Simulation summary

We ran mBJ on Mn₂OSe in P4̄m2 (remark: doubtful) and found that its CBM effective mass is 0.78 mₑ.

When InGa3N3As in P3m1 is calculated with r2SCAN, the density of states within about 0.2 eV of the Fermi energy is 0.109 states/eV per atom.

We ran revPBE on a 2D sheet of In₅GaTe₂Se₄ (isotropic in-plane strain of -1.5%) and found that its calculated bandgap energy is 1.29 eV.

We ran PBEsol on NaLiAg₂In₄S₈ in C2 (under biaxial strain of +4.5% in the (001) plane) and found that its longest In bond length in the first coordination shell is 2.534 Å and its lattice strain perpendicular to the (001) planes is -4.197 %.

We ran PET-MAD-S 1.6 (machine-learned potential) on BaSrZr₂O₆ in P4/mmm and found that its volume is 14.5 Å3/atom.

When MnFeNi₂ in Pmmm is calculated with PBE, the E_form is -0.01 eV/atom.

When YScInN3 in I4mm (-1% biaxial strain in the (100) plane) is calculated with PBE, the volume is 13.0 Å3/atom.

When beta-Zn2V2O7 in C2/m is calculated with PBE, the volume is 13.1 Å3/atom. In the lab, it shows a volume of 12.71 Å³/atom (diffraction).

We ran r2SCAN on LiFeP in P4/nmm (+1.5% uniaxial strain along [001]) and found that its volume is 13.3 Å3/atom.

When K2NiF4-type Sr₂TiO₄ (15 GPa) is calculated with rigid-ion Morse (force field), the lowest optical-branch frequency at the BZ center (negative for an imaginary mode) is 123.0 1/cm.

When a 2D sheet of MoTe₂ (uniaxial ΔL/L0 = -0.75% along the in-plane direction orthogonal to a shortest lattice vector) is calculated with PBE, the in-plane lateral strain is 0.462 %.

When CoPt₂PdSi₄ in Pm (under biaxial strain of +1% in the (100) plane) is calculated with PBE, the density of states within about 0.2 eV of the Fermi energy is 0.310 states/eV per atom, the total energy per atom referenced to zero strain is 2.395 meV atom⁻¹ and the mean in-plane normal stress in the tension-positive convention is 2.756 GPa.

We ran PBE on a 2D sheet of Re₂Se₃S (isotropic in-plane strain of +0.75%) and found that its direction-averaged hole mass mh (harmonic mean) is 1.128 mₑ.

We ran PET-MAD-S 1.6 (machine-learned potential) on Nb₃WO₈ in P2/m and found that its bulk modulus B0 is 234 GPa.

When InAlO₃ in R3m (under biaxial strain of -3% in the (112̄0) plane, other dimensions fixed) is calculated with HSE06@PBE, the calculated smallest valence-to-conduction band gap at the same k-point is 4.623 eV.

When Mn₃Co₆Ga₂Si in I4/mmm (under biaxial strain of +1% in the (001) plane) is calculated with PBE, the net spin moment is 1.09 Bohr magnetons per atom.

We ran PET-OMat-S (machine-learned potential) on TiMoC in P3m1 and found that its E_form is -0.52 eV/atom.

When ZrTa₄C₅ in R3̄m (under biaxial strain of -3% in the (0001) plane) is calculated with PBEsol, the density of states within about 0.2 eV of the Fermi energy is 0.277 states/eV per atom.

When CuZnO2 in R-3m (at 12 GPa) is calculated with PBE+U, the net spin moment is 0.25 Bohr magnetons per atom.

When calcite-type ZnCO₃ (5 GPa) is calculated with LDA (remark: without LO-TO splitting), the maximum zone-center phonon frequency (no LO-TO splitting) is 1472 1/cm. Experiment gives ZnCO3 (R-3c) at ambient pressure a highest zone-centre phonon of 1408 cm⁻¹ (powder, Raman).

When Ta₄NbP₅ in P6̄m2 is calculated with PET-MAD-S 1.6 (machine-learned potential), the volume is 15.8 Å3/atom.

When TiTaSi4 in Amm2 (-0.5% uniaxial strain along [010]) is calculated with PBEsol, the volume is 14.2 Å3/atom.

We ran PBE on c-BN (under biaxial strain of +1% in the (001) plane) and found that its total energy per atom referenced to zero strain is 3.028 meV atom⁻¹ and its mean in-plane normal stress in the tension-positive convention is 8.448 GPa.

When Ge₃Si in P3̄m1 (under biaxial strain of +1% in the (112̄0) plane) is calculated with GFN1-xTB (tight binding), the total energy per atom referenced to zero strain is 1.965 meV atom⁻¹ and the mean in-plane normal stress in the tension-positive convention is 1.312 GPa.

We ran CHGNet 0.3.0 (machine-learned potential) on Ba₂AlNbO₆ in P4/mmm (7.5 GPa) and found that its volume is 12.8 Å3/atom.

When paraelectric LiNbO₃ (under biaxial strain of +1% in the (112̄0) plane) is calculated with PBE, the volume is 11.0 Å3/atom. Experimentally, unstrained LiNbO3 (R-3c) has a volume of 10.29 Å³/atom (diffraction).

When SrTiO₃ in R3m is calculated with rigid-ion Morse (force field) (remark: doubtful), the volume is 12.1 Å3/atom. Experimentally, SrTiO3 (Pm-3m) has a volume of 11.91 Å³/atom (diffraction).

When Cu₂S in P4₃2₁2 (under uniaxial strain of +0.5% in the [110] direction) is calculated with r²SCAN+D3(BJ)-ATM (remark: doubtful), the direction-averaged hole mass mh (harmonic mean) is 0.991 mₑ. Measurements on unstrained Cu2S (α, orthorhombic) find a hole mass of 1.8 m_e.

When ZrO2 in P42/nmc (-0.5% uniaxial strain along [110]) is calculated with PET-OMat-S (machine-learned potential) (remark: without LO-TO splitting), the maximum zone-center phonon frequency (no LO-TO splitting) is 625 1/cm. When unstrained ZrO2 (tetragonal, P42/nmc) is measured, the highest zone-centre phonon is 648 cm⁻¹ (powder, Raman spectroscopy).

We ran vdW-DF-cx on ZrMoCN in P3m1 (+2.25% shear strain between [11-20] and [1-100]) and found that its calculated bandgap energy is 0.00 eV.

We ran LDA on MoCSi in I4mm (under biaxial strain of +2% in the (001) plane) and found that its density of states within about 0.2 eV of the Fermi energy is 0.714 states/eV per atom and its mean Fermi speed is 4.289 10⁵ m/s.

When trigonal Te (under uniaxial strain of -2% in the [112̄0] direction) is calculated with PBE+D3(BJ), the lattice parameter a is 4.304 Å, the c is 6.010 Å, the crystal density is 6.677 g/cc, the average nearest-neighbor distance is 2.919 Å, the minimum first-shell coordination distance d_min of Te is 2.917 Å and the longest Te bond length in the first coordination shell is 2.922 Å. In the lab, unstrained Te (A8, P3121) shows a = 4.45, c = 5.88 Å. In the lab, unstrained Te (trigonal, P3121) shows a density of 6.2 g/cm³ (298 K).